rhombohedral Ca2F3Cl (space group R3m) (external pressure of 2 GPa) was studied in DFT-PBE, where its electron effective mass equals 0.58 mₑ.

Within DFT (r2SCAN), monoclinic KCO2 (space group C2/m) is found to have a crystal density of 2.292 g cm⁻³, a nearest-neighbor distance averaged over all atoms of 1.630 angstrom, a lattice constant a of 10.06 angstrom, a lattice constant b of 5.595 angstrom, a unit-cell parameter c of 4.278 angstrom and a lattice angle β of the conventional cell of 90.04 °.

monoclinic Sc3B5As8 (space group Pm) was studied in DFT-PBE, where its ΔH_f equals -0.14 eV per atom.

monoclinic ordered Sn0.75Si0.75Ge0.5C (space group Cm) was studied in DFT-PBEsol, where its DOS near E_F (about ±0.4 eV) equals 0.135 states/eV per atom.

Within PBE+SOC, cubic potassium iodide (KI) (space group Fm-3m) is found to have a hole effective mass (harmonic mean over directions) of 0.946 mₑ.

magnetite (Fe3O4) (external pressure of 4 GPa) was studied in DFT-PBEsol, where its lattice constant a equals 8.210 angstrom, its crystal density equals 5.558 g cm⁻³, its nearest-neighbor distance averaged over all atoms equals 1.892 angstrom, its shortest bond length from Fe to its first coordination sphere equals 1.842 angstrom, its longest Fe bond length in the first coordination shell equals 2.016 angstrom and its relative volume change equals -2.038 %. In the lab, Fe3O4 (inverse spinel, Fd-3m) at ambient pressure shows a density of 5.2 g/cm³. In the lab, Fe3O4 (spinel, Fd-3m) at ambient pressure shows a = 8.394 Å.

Pb2ZrTiO6 (space group Pmm2) (+1.5% biaxial strain in the (001) plane) was studied in SevenNet-0 (machine-learned potential), where its average in-plane stress (σ_xx + σ_yy)/2 (tensile > 0) equals 0.873 GPa.

Within optB88-vdW, tetragonal barium zirconium osmium oxide (Ba3ZrOsO7) (space group I4mm) is found to have a net magnetic moment μ of 0.01 μB/atom.

Within PET-MAD-S 1.6 (machine-learned potential), HfSiC2 (space group P3m1) is found to have a wavenumber of the lowest-lying optical phonon at the Brillouin zone centre (negative if imaginary) of 57.19 cm-1.

Within DFT-PBE, InN (space group P63/mmc) is found to have a volume per atom of 13.4 A^3/atom. When InN (P63mc) is measured, the volume is 15.39 Å³/atom (diffraction).

rhombohedral Nb4CrCN4 (space group R3m) was studied in hybrid DFT (HSE06), where its largest local spin magnetic moment μ_spin equals 2.422 μB.

Within SCAN, orthorhombic ordered Sn0.5Si0.5 (space group Pmma) is found to have a computed band gap of 0.00 eV.

Within DFT-PBEsol, tetragonal Mg-La-Ni compound MgLa2Ni2 (space group P4/mbm) is found to have a lattice constant a of 7.490 angstrom, a unit-cell parameter c of 3.862 angstrom, a crystal density of 6.430 g cm⁻³, a nearest-neighbor distance averaged over all atoms of 2.795 angstrom, a shortest bond length from La to its first coordination sphere of 2.920 angstrom and a longest La bond length in the first coordination shell of 2.948 angstrom. When it is measured, a = 7.645 Å (Mo2FeB2 type).

orthorhombic tantalum oxide (Ta2O5) (space group Pbam) (ε_biax = +2.4% in the (010) plane) was studied in MACE-MPA-0 (machine-learned potential), where its volume per atom equals 18.1 A^3/atom. Experiment gives unstrained Ta2O5 (Pmmm) a volume of 12.73 Å³/atom (diffraction).

rhombohedral ordered Ge0.5Si3Sn0.5C3 (space group R3m) was studied in MACE-MPA-0 (machine-learned potential) (remark: without LO-TO splitting), where its highest optical phonon frequency at Γ equals 813 cm-1.

Within DFT-PBE, Hf2PdH2 (space group I4/mmm) (+1.5% biaxial strain in the (001) plane) is found to have a DOS near E_F (about ±0.2 eV) of 0.701 states/eV per atom, a strain energy per atom of 2.054 meV per atom and an average in-plane stress (σ_xx + σ_yy)/2 (tensile > 0) of 1.415 GPa.

Within DFT-PBE, monoclinic bismuth copper indium oxide (BiCu2InO4) (space group P2/m) is found to have a computed band gap of 1.33 eV.

Within DFT-PBE, Cs4GaNbBr12 (space group R-3m) (-0.5% uniaxial strain along [1-100]) is found to have a strain energy per atom of 0.039 meV per atom and a longitudinal stress in uniaxial tension (+) or compression (−) of -0.045 GPa.

Within HSE06@PBE, LiInW2O8 (space group C2/c) is found to have a computed band gap of 4.90 eV.

Within rigid-ion Morse (force field), cubic perovskite BaZrO3 (uniaxially strained by +1.2% along [111]) is found to have a strain energy per atom of 1.418 meV per atom and a longitudinal stress in uniaxial tension (+) or compression (−) of 2.568 GPa.

Within DFT-PBE, CsSrWNbO6 (space group F-43m) is found to have a DOS near E_F (about ±0.2 eV) of 0.252 states/eV per atom.

orthorhombic Sr2CdGeO5 (space group Pmm2) was studied in r²SCAN+rVV10, where its DOS near E_F (about ±0.2 eV) equals 0.134 states/eV per atom.

Within DFT-PBEsol, tetragonal ordered Ba0.5Sr0.5TiO3 (space group P4/mmm) is found to have a volume per atom of 12.2 A^3/atom.

Ru4Ge3Sn (space group R3) (+0.8% biaxial strain in the (0001) plane) was studied in DFT-PBEsol, where its ε_zz (z normal to the (0001) plane) equals -0.598 %.